Simulation summary

Compound	Symmetry	System	Theory	Remark	Result	expt.
Cu2GaInO4	No. 164	-	PBE	doubtful	static dielectric constant 10.4	-
CdSe3Zn2	No. 36	on the lattice of Zn2CdS3	LDA	-	electron effective mass 0.10 m_e	-
MoS2Se6W3	No. 6	+4.5% uniaxial strain along [010], other dimensions held	HSE06@PBE	-	calculated band gap 1.19 eV	-
Ag2Hf2O5	P4/mmm	-	PBE	-	volume 14.7 Å³/atom	-
magnesium telluride (MgTe)	No. 186	+3% uniaxial strain along [11-20]	PBEsol	-	lowest optical phonon at the zone centre (negative if imaginary) 27.96 cm⁻¹; mean electronic relative permittivity 5.600	-
NbO8Ti3	No. 12	+2.4% uniaxial strain along [100]	LDA	-	largest spin moment on one atom 0.000 μB	-
Ge3Ni2Pd2Si	No. 6	-	PBEsol	-	density of states within about 0.2 eV of the Fermi level 0.294 states/eV per atom	-
MgS3Sn	No. 1	-	PBEsol	doubtful: it relaxed to a cell whose proportions differ from the given one's by over 8%	volume 21.7 Å³/atom	-
HfNbS6Zr	No. 156	-	LDA	-	density of states within about 0.2 eV of the Fermi level 0.299 states/eV per atom	-
CdPbSe2	No. 160	at 1 GPa	PBEsol+D3(BJ)	-	calculated band gap 0.90 eV	-
S2Sb2SnTe2	-	isolated sheet	revPBE	-	calculated band gap 0.26 eV	-
cubic strontium stannate	No. 221	-	revPBE	-	volume 14.4 Å³/atom	SrSnO3 (Pnma): volume = 13.13 Å³/atom (diffraction)
CsMn2P2	No. 139	-	PET-OMat-S (machine-learned potential)	-	formation energy -0.50 eV/atom	-
chalcopyrite magnesium silicon arsenide	No. 122	-	r²SCAN+D3(BJ)	-	electron effective mass 0.34 m_e	-
MoReTe4	No. 187	at 1 GPa	rVV10	-	magnetic moment 0.09 μB/atom	-
BBi4GaSb2	No. 156	-	PBE	-	calculated band gap 0.00 eV	-
chalcopyrite silver gallium sulfide	No. 122	-	HSE06@PBE	-	calculated smallest direct gap 2.019 eV	band gap = 2.7 eV
Ge3Pt2	No. 62	+1.6% uniaxial strain along [001]	r2SCAN	-	density of states within about 0.4 eV of the Fermi level 0.254 states/eV per atom; energy relative to the unstrained cell 2.470 meV/atom; uniaxial stress, positive in tension 2.821 GPa	-
MoCoNiSi6	I4mm	+3% biaxial strain in the (001) plane	PET-OMAD-S (machine-learned potential)	-	energy relative to the unstrained cell 14.64 meV/atom; mean in-plane stress, positive in tension 5.527 GPa	-
kieserite-type H2MgO5Se	-	+3% uniaxial strain along [010]	HSE06@PBE	-	calculated band gap 5.39 eV	-
AlInP2	No. 160	+2% biaxial strain in the (0001) plane	PET-OMat-S (machine-learned potential)	-	volume 24.2 Å³/atom	-
BaO6PbSn2	No. 123	-	PBE	-	volume 14.3 Å³/atom	-
NaLi5P2	P3m1	-	PBEsol	-	calculated smallest direct gap 1.617 eV	-
2H delafossite silver aluminate	-	+0.5% biaxial strain in the (0001) plane	HSE06@PBE	-	calculated smallest direct gap 4.307 eV	-